First-principles data

| compound | space group | case | lab value | functional | remark | result |
|---|---|---|---|---|---|---|
| GeO₆Si₂ | C222, No. 21 | uniaxial strain ∥ [001]: -2.25% | - | rigid-ion Morse (force field) | - | volume 14.8 Å³ per atom |
| O₄TiV | Cmmm, No. 65 | - | - | PBE+U | - | net moment 0.17 μB per atom |
| Al₂AsGaSb₂ | P3m1, No. 156 | -0.75% (0001) biaxial strain | - | B3PW91 | - | computed smallest direct gap 1.110 eV |
| zinc metasilicate | Imm2, No. 44 | - | - | DFT-PBE | - | hole mass (harmonic mean over directions) 0.978 m_e |
| C₂SiTi | P3m1, No. 156 | - | - | DFT-PBEsol | - | energy of formation -0.12 eV per atom |
| BaBiNaO₆Zr | F4̄3m, No. 216 | - | - | DFT-PBEsol | - | energy of formation -2.23 eV per atom |
| Li₂NbO₆Ta | R3, No. 146 | - | - | SevenNet-0 (machine-learned potential) | - | energy of formation -2.63 eV per atom |
| Ba₂I₂O | Ibam, No. 72 | - | - | DFT (LDA) | - | lowest optical phonon at the zone centre (negative if imaginary) 52.03 cm⁻¹ |
| cubic perovskite cesium calcium fluoride | - | - | - | DFT-r2SCAN | without LO-TO splitting | top optical phonon 385 cm⁻¹ |
| Cd5Zn5S2Te8 | Cm | +2% biaxial strain in the (100) plane | - | MACE-MPA-0 (machine-learned potential) | - | energy relative to the unstrained cell 5.922 meV/atom; mean in-plane stress, positive in tension 1.485 GPa |
| EuGeIn₂Si | I4mm, No. 107 | - | - | DFT-PBE | - | largest spin moment on one atom 7.018 μB |
| InN₂Sc | P4/mmm, No. 123 | - | - | PW91 | - | mean electron mass 0.09 electron masses |
| D022 niobium trialuminide | I4/mmm, No. 139 | shear strain of +0.75% between the [110] and [001] directions | unstrained NbAl3 (phase not stated): band gap 0 eV (metallic, no gap) | DFT-PBEsol | - | computed band gap 0.00 eV |
| CHfNTi | P4/mmm, No. 123 | -2.4% (100) biaxial strain | - | DFT-r2SCAN | - | volume 10.7 Å³ per atom |
| GeO₄Si | C222₁, No. 20 | uniaxial strain ∥ [001]: -1% | - | DFT-PBE | - | mean transverse strain 0.102 % |
| In6Ga2Se5S3 | P3m1 | +3% uniaxial strain along [1-100] | - | GLLB-SC | - | mean electron mass 0.12 electron masses |
| PbS₆ZnZr₂ | Pmm2, No. 25 | - | - | DFT-PBEsol | - | energy of formation -1.01 eV per atom |
| O₂SSnTi | P4/mmm, No. 123 | - | - | SevenNet-0 (machine-learned potential) | - | volume 15.0 Å³ per atom |
| GeMoSi₃V | Amm2, No. 38 | under 3 GPa | - | DFT-PBEsol | - | computed band gap 0.00 eV |
| O₄RuV | Cmmm, No. 65 | -1% (001) biaxial strain | - | CHGNet 0.3.0 (machine-learned potential) | doubtful: it relaxed to a cell whose proportions differ from the given one's by over 8% | energy relative to the unstrained cell 1.432 meV/atom; mean in-plane stress, positive in tension -2.210 GPa |
| LaLiO₄V | P4/nmm, No. 129 | ferromagnetic | - | DFT-PBE | - | energy of formation -2.72 eV per atom |
| C₆Si₅Ti | P3m1, No. 156 | - | - | SevenNet-0 (machine-learned potential) | - | volume 10.9 Å³ per atom |
| GST124 | - | sheet, +1% in-plane uniaxial strain perpendicular to the shortest lattice vector | - | HSE06@PBE | - | computed band gap 0.60 eV |
| Sr2ZnWO6 | Fm-3m | at 2 GPa | - | DFT (LDA) | - | hole mass (harmonic mean over directions) 0.687 m_e |
| Pb2SnTiO6 | Fm-3m | at 4.5 GPa | - | DFT-PBEsol | - | mean electron mass 0.27 electron masses |
| CuS₂Y | Pnma, No. 62 | - | - | optB88-vdW | doubtful: it includes the strain energy of another functional's geometry | energy of formation -1.51 eV per atom |
| TiGeSi | C2/c | +1.5% uniaxial strain along [100] | - | DFT-PBE | - | volume 15.3 Å³ per atom |
| Ag₃Li | P6₃/mmc, No. 194 | - | - | revPBE | - | volume 17.5 Å³ per atom |
| Sn2Si4C3Ge3 | P3m1 | - | - | rev-vdW-DF2 | - | energy of formation 0.34 eV per atom |
| gamma-germanium telluride | - | +1% (001) biaxial strain | unstrained GeTe (Fm-3m): volume 27.16 Å³/atom (diffraction) | rev-vdW-DF2 | - | volume 27.4 Å³ per atom |
| SSe₃Sn₂ | P3̄m1, No. 164 | under 1.5 GPa | - | r²SCAN+D3(BJ) | - | hole mass (harmonic mean over directions) 0.696 m_e |
| manganese bromide | - | sheet, both in-plane lattice constants changed by +1% | - | LDA (VWN) | - | net moment 1.67 μB per atom |